Computed values

At the PBEsol level, Mg3S2Se [P63mc] (at 2 GPa) shows an atomic volume of 22.9 Å^3/atom.
At the revTPSS level, Ag3AlCuTi [Amm2, orthorhombic] shows an electronic DOS in a window of about ±0.2 eV centered on the Fermi energy of 0.366 states/eV per atom.
At the SevenNet-l3i5 (machine-learned potential) level, Mg2Co2Si [P4/mbm] (on the lattice of Mg2Co2Ge) shows an isotropic shear modulus μ (Hill approximation) of 31.56 GPa, a polycrystalline Young's modulus (Hill) of 84.35 GPa, an elastic stiffness constant C11 of 134.8 GPa, an elastic stiffness constant C12 of 94.52 GPa, an elastic stiffness constant C13 of 47.05 GPa and an elastic stiffness constant C33 of 134.2 GPa.
According to PBEsol+U, Zn3BeN2O [P4/mmm] has an electronic DOS in a window of about ±0.2 eV centered on the Fermi energy of 0.040 states/eV per atom.
According to r2SCAN+rVV10, Mo3S8V [Imm2, orthorhombic] has a calculated bandgap of 0.00 eV.
At the MEAM (force field) level, CrMn2Co [Fm-3m] (+2.4% biaxial strain in the (110) plane) shows an atomic volume of 12.1 Å^3/atom.
At the HSE06 level, Fe2Pt5Zn [I4/mmm, tetragonal] (ferromagnetic order) (remark: doubtful: it includes the strain energy of another functional's geometry) shows a formation energy of -0.50 eV atom⁻¹.
Experiment gives unstrained Fe3Si (Fm-3m) a volume of 11.34 Å³/atom (diffraction). At the HSE06 level, Fe3Si [Fm-3m, cubic] (uniaxial strain ε = -1.2% along [001]) (remark: doubtful) shows an atomic volume of 12.2 Å^3/atom.
At the PET-OMAD-S (machine-learned potential) level, AgInS2 [Amm2] shows a formation energy of -0.34 eV atom⁻¹.
According to r2SCAN, Al9Cu4Ir2 [P-3m1, trigonal] has an atomic volume of 15.0 Å^3/atom.
At the HSE06 level, C4H12F4O2Te2Ge2 [P-1] (at 4.5 GPa) shows a calculated lowest direct band-gap energy E_dir of 4.250 eV.
According to PET-OMat-S (machine-learned potential), NiTi [P31m, trigonal] (uniaxial strain ε = +2% along [0001]) has an E_strain of 1.430 meV per atom and a σ (uniaxial, tension positive) of 1.698 GPa.
At the SevenNet-l3i5 (machine-learned potential) level, F6PbV [R-3m, rhombohedral] shows an elastic stiffness constant C11 of 63.43 GPa, an elastic stiffness constant C12 of 69.01 GPa, an elastic stiffness constant C13 of 43.42 GPa, an elastic stiffness constant C33 of 112.2 GPa and an elastic stiffness constant C44 of 0.39 GPa.
At the HSE06 level, F2I2Rb2Sr [I4/mmm, tetragonal] shows a calculated bandgap of 5.13 eV.
At the MS0 level, CuNi2Pt2Ru3 [I4mm, tetragonal] shows an electronic DOS in a window of about ±0.2 eV centered on the Fermi energy of 1.353 states/eV per atom.
At the MS0 level, CuPbS3 [P2_1/m, monoclinic] (at the lattice parameters of CuGeS3) (remark: doubtful: a control may not isolate what it is meant to, or may not be quite as described) shows an electronic DOS in a window of about ±0.2 eV centered on the Fermi energy of 0.274 states/eV per atom.